double perovskite NbLuBa₂O₆ by DFT-HSE06 -> calculated direct band gap 4.53 eV
CdBa₂S₃ [Pnma] by DFT-HSE06 -> calculated direct band gap 3.16 eV
Mg₂SrP₂ [P3̄m1] by DFT-HSE06 -> calculated direct band gap 2.99 eV
YNa₃Br₆ [P2₁/c] by DFT-HSE06 -> calculated direct band gap 5.54 eV
hexagonal antiperovskite Ba3SbN [P63/mmc] by DFT-HSE06 -> calculated direct band gap 1.43 eV
PtLi₈O₆ [R3̄] by DFT-HSE06 -> calculated direct band gap 4.02 eV, calculated E_g (with SOC) 4.01 eV
ZnCrO₅P [C2/c] by DFT-HSE06 -> calculated direct band gap 4.31 eV, D_calc 4.21 g/cc, energy above the lowest-energy combination of other phases 61 meV per atom
scheelite-type WBaO₄ by DFT-HSE06 -> calculated direct band gap 6.39 eV, calculated E_g (with SOC) 6.29 eV
VWO4 [Pbcn] by DFT-HSE06 -> calculated direct band gap 1.34 eV, D_calc 7.75 g/cc, energy above the lowest-energy combination of other phases 86 meV per atom
YTlS₂ [R3̄m] by DFT-HSE06 -> calculated direct band gap 3.27 eV, calculated E_g (with SOC) 1.93 eV, D_calc 5.65 g/cc, energy above the lowest-energy combination of other phases -27 meV per atom
KPrSiS4 [P21] by DFT-HSE06 (remark: 4f levels left out) -> calculated direct band gap 3.72 eV, calculated E_g (with SOC) 3.64 eV
ThRhSb [F-43m] by DFT-HSE06 -> calculated direct band gap 1.65 eV
Mo₂LiO₄ [Imma] by r2SCAN+U+rVV10 -> calculated direct band gap 1.50 eV
SnGa₂MgN₄ [I4̄2m] by DFT-HSE06 -> calculated direct band gap 2.40 eV
TiZrCa₂Si₂O₁₀ [P1̄] by DFT-HSE06 -> calculated direct band gap 5.05 eV
LiNa₂P [P6₃/mmc] by DFT-HSE06 -> calculated direct band gap 1.58 eV
GaBiCa₂O₆ [R3] by DFT-HSE06 -> calculated direct band gap 2.62 eV, calculated E_g (with SOC) 2.52 eV
WLi₄O₅ [I4] by DFT-HSE06 -> calculated direct band gap 4.91 eV [experimental value: WLi4O5 (P-1): optical gap = 4.12 eV (powder, absorption onset in UV-Vis diffuse reflectance)]
Os₂Ge₃ [P4̄c2] by DFT-HSE06 -> calculated direct band gap 1.38 eV, D_calc 12.97 g/cc, energy above the lowest-energy combination of other phases 11 meV per atom [experimental value: Os2Ge3 (orthorhombic, Ru2Si3 type, Pbcn): density = 12.82 g/cm³]
Mn2Sn3O8 [P63mc] by DFT-HSE06 -> calculated direct band gap 1.98 eV, D_calc 5.95 g/cc, energy above the lowest-energy combination of other phases 49 meV per atom
Ba3Ca2Si2N6 [C2/c] by DFT-HSE06 -> calculated direct band gap 2.81 eV
PtO [P4₂/mmc] by DFT-HSE06 -> calculated direct band gap 1.04 eV, calculated E_g (with SOC) 0.98 eV [experimental value: PtO (phase not stated): band gap = 1.3 eV (anodic passive film on the metal)]
K2Te [Fm-3m] by DFT-HSE06 -> calculated direct band gap 3.05 eV
TeSe₅ [C2] by DFT-HSE06 -> calculated direct band gap 1.49 eV
SnZnAsP [I2₁2₁2₁] by DFT-HSE06 -> calculated direct band gap 1.20 eV
Al₂S₃ [Imm2] by DFT-HSE06 -> calculated direct band gap 2.95 eV [experimental value: Al2S3 (α, P61): band gap = 4.1 eV (300 K)]
quadruple perovskite Cr₄Mn₃LaO₁₂ by r2SCAN+U -> calculated direct band gap 1.87 eV
CaC2-type BaO₂ by r2SCANh -> calculated direct band gap 3.50 eV, calculated E_g (with SOC) 3.49 eV, D_calc 5.68 g/cc, energy above the lowest-energy combination of other phases -194 meV per atom [experimental value: density = 5.43 g/cm³ (tetragonal)]
Ag3SbO4 [P-3m1] by DFT-HSE06 -> calculated direct band gap 1.22 eV, calculated E_g (with SOC) 0.93 eV
MnRbO₄ [P2₁/c] by DFT-HSE06 -> calculated direct band gap 3.28 eV
ZrSi2O6 [C2/c] by DFT-HSE06 -> calculated direct band gap 6.96 eV, D_calc 3.49 g/cc, energy above the lowest-energy combination of other phases 48 meV per atom
Ca₂LaO₆As [Cmc2₁], spin-restricted by DFT-r2SCAN -> calculated direct band gap 3.64 eV